According to PBE, AlMnLa$_{2}$O$_{6}$ [P4/mmm, tetragonal] has a unit-cell parameter a of 3.866 angstrom, a c-axis lattice parameter of 7.670 angstrom, a density ρ of 6.603 g/cm^3, an average distance from each atom to its closest neighbor of 2.073 angstrom, a shortest Al–neighbor distance in the first coordination shell of 1.876 angstrom and a longest Al–neighbour distance in the first coordination sphere of 1.933 angstrom.
At the PBE+D3(BJ) level, Hf2TiSe6 [R-3] shows a unit-cell parameter a of 6.314 angstrom, a c-axis lattice parameter of 18.00 angstrom, a density ρ of 7.042 g/cm^3, an average distance from each atom to its closest neighbor of 2.596 angstrom, a shortest Ti–neighbor distance in the first coordination shell of 2.580 angstrom and a longest Ti–neighbour distance in the first coordination sphere of 2.580 angstrom.
At the PBE level, Co-åkermanite (CoCa$_{2}$Si$_{2}$O$_{7}$) (ferromagnetically ordered) shows a unit-cell parameter a of 7.888 angstrom, a c-axis lattice parameter of 5.066 angstrom, a density ρ of 3.237 g/cm^3 and an average distance from each atom to its closest neighbor of 1.790 angstrom. When CoCa2Si2O7 (P-421m) is measured, a = 7.826, c = 5.015 Å (diffraction).
According to PBEsol, ZrAgTeSe [R3m] has a unit-cell parameter a of 3.776 angstrom, a c-axis lattice parameter of 22.16 angstrom, a density ρ of 7.387 g/cm^3, an average distance from each atom to its closest neighbor of 2.798 angstrom, a shortest Te–neighbor distance in the first coordination shell of 2.903 angstrom and a longest Te–neighbour distance in the first coordination sphere of 2.971 angstrom.
At the PBE+D3(BJ) level, mitrofanovite Pt$_{3}$Te$_{4}$ [R$\bar{3}$m, rhombohedral] (biaxial ε$_{∥}$ = -0.8%, (0001) plane) shows a unit-cell parameter a of 3.973 angstrom, a c-axis lattice parameter of 35.18 angstrom, a density ρ of 11.35 g/cm^3, an average distance from each atom to its closest neighbor of 2.642 angstrom, a shortest Te–neighbor distance in the first coordination shell of 2.609 angstrom and a longest Te–neighbour distance in the first coordination sphere of 2.687 angstrom. In experiments on unstrained Pt3Te4 (R-3m), a = 3.987, c = 35.361 Å (powder X-ray diffraction).
At the r2SCAN+D3(BJ) level, NbW3S8 [Pmm2] shows a unit-cell parameter a of 3.211 angstrom, a unit-cell parameter b of 12.25 angstrom, a c-axis lattice parameter of 5.567 angstrom, a density ρ of 6.834 g/cm^3, an average distance from each atom to its closest neighbor of 2.411 angstrom and a shortest S–neighbor distance in the first coordination shell of 2.399 angstrom.
At the PBE+U level, Rb2Mn6O7 [P42/mnm] shows a unit-cell parameter a of 11.26 angstrom and a c-axis lattice parameter of 3.631 angstrom.
According to PBE+D3(BJ), MoWS$_{2}$Se$_{2}$ [P3m1, trigonal] (ε_[11$\bar{2}$0] = -1%, uniaxial) has a unit-cell parameter a of 3.210 angstrom, a c-axis lattice parameter of 12.42 angstrom, a density ρ of 7.562 g/cm^3, an average distance from each atom to its closest neighbor of 2.443 angstrom, a shortest S–neighbor distance in the first coordination shell of 2.398 angstrom and a longest S–neighbour distance in the first coordination sphere of 2.414 angstrom.
At the PBE level, MgCdZn2Te4 [Pm] (-1.5% biaxial strain in the (001) plane) shows a unit-cell parameter a of 6.266 angstrom, a unit-cell parameter b of 4.426 angstrom, a c-axis lattice parameter of 9.155 angstrom, a density ρ of 5.088 g/cm^3, an average distance from each atom to its closest neighbor of 2.703 angstrom and a shortest Zn–neighbor distance in the first coordination shell of 2.669 angstrom.
According to PBEsol, YMn2GeC [Cmcm] (spins ferromagnetic) has a unit-cell parameter a of 3.706 angstrom, a unit-cell parameter b of 10.53 angstrom, a c-axis lattice parameter of 7.039 angstrom, a density ρ of 6.854 g/cm^3 and an average distance from each atom to its closest neighbor of 2.081 angstrom.
At the PBE level, BaNi5Sb3 [Cmcm] shows a unit-cell parameter a of 4.090 angstrom, a unit-cell parameter b of 12.94 angstrom and a c-axis lattice parameter of 12.65 angstrom.
At the PBE level, In2CO [R-3m] (-2.4% uniaxial strain along [0001]) shows a unit-cell parameter a of 3.446 angstrom, a c-axis lattice parameter of 16.13 angstrom, a density ρ of 7.735 g/cm^3, an average distance from each atom to its closest neighbor of 2.374 angstrom, a shortest O–neighbor distance in the first coordination shell of 2.462 angstrom and a longest O–neighbour distance in the first coordination sphere of 2.462 angstrom.